BaBi2O6 (P-31m): theory against experiment

Lattice constant c: calculated: hybrid DFT (HSE06) 5.785 Å; DFT (r2SCAN) 5.772 Å | experiment: 5.785 Å (powder, diffraction); 5.789 Å (powder XRD); 5.738 Å (synchrotron powder XRD)
Lattice constant a: calculated: DFT (r2SCAN) 5.606 Å; hybrid DFT (HSE06) 5.576 Å | experiment: 5.576 Å (powder, diffraction)
Band gap: calculated: PBE0 3.68 eV; DFT (PBEsol) 1.49 eV; mTASK 2.59 eV; rSCAN 1.93 eV; mBJ 2.73 eV; DFT (r2SCAN) 1.92 eV; DFT (PBE) 1.34 eV; DD-r2SCANH with spin-orbit coupling 3.81 eV; DFT-LDA 1.46 eV; hybrid DFT (HSE06) 2.82 eV; SCAN0 3.69 eV; GW (G0W0@HSE06) 3.64 eV; TASK 2.38 eV; an optimally tuned hybrid with spin-orbit coupling 3.39 eV | experiment: 2.6 eV (optical gap, diffuse reflectance)